Computed values

compound, symmetry, functional, formation energy [eV per atom], experimental value
cubic BaPdAl, P213, r²SCAN, -0.64, -
C2H4LiO5P, P21/c, r2SCAN+rVV10, -1.36, -
monoclinic Na2PbBiCl8, P2/m, r2SCAN+rVV10, -1.44, -
orthorhombic AmP3O9, C2221, r²SCAN, -2.59, -
Cu3ZnCo4O12, Im-3, r2SCAN+U, -0.89, -
monoclinic SrCa5O6, C2/m, r²SCAN, -3.16, -
SnReO4Cl, Pmn21, r2SCAN+rVV10, -1.61, -
orthorhombic SrLa2Mg, Immm, r²SCAN, 0.02, -
orthorhombic IrAu2Zn8, Immm, r²SCAN, -0.22, -
monoclinic Sr2LaPaN4, P2/m, r²SCAN, -1.48, -
triclinic Fr4CoO3, P-1, r2SCAN+U+rVV10, -1.24, -
tetragonal ZrRhAl5, P4/mmm, r²SCAN, -0.69, -
monoclinic C15H16INO3, P21, r2SCAN+rVV10, -0.18, -
Ca2MnB10, Pbam, r²SCAN, -0.41, -
monoclinic KAgScCl5, C2/c, r2SCAN+rVV10, -1.98, -
CsCl-type YSb, Pm-3m, r2SCAN+rVV10, -0.97, "YSb (Fm-3m): formation enthalpy -249.3 kJ/mol (powder, high-temperature direct synthesis calorimetry)"
Y10C3Bi4, I4/mmm, r2SCAN+rVV10, -0.77, -
Sc2Rh2Ga3Al, Cm, r²SCAN, -0.83, -
monoclinic Ba6SeS3Cl2, C2/m, r2SCAN+rVV10, -2.39, -
La6NiCl11, C2/m, r2SCAN+rVV10, -2.40, -
monoclinic Hg2V3Br8, C2/m, r2SCAN+U+rVV10, -0.83, -
Ta2Nb5Al, I4/mmm, r²SCAN, -0.06, -
monoclinic CoGa, P21, r²SCAN, -0.10, "CoGa (B2, Pm-3m): formation enthalpy -71 kJ/mol"
orthorhombic CaFe5Si3, Cmcm, r²SCAN, -0.24, -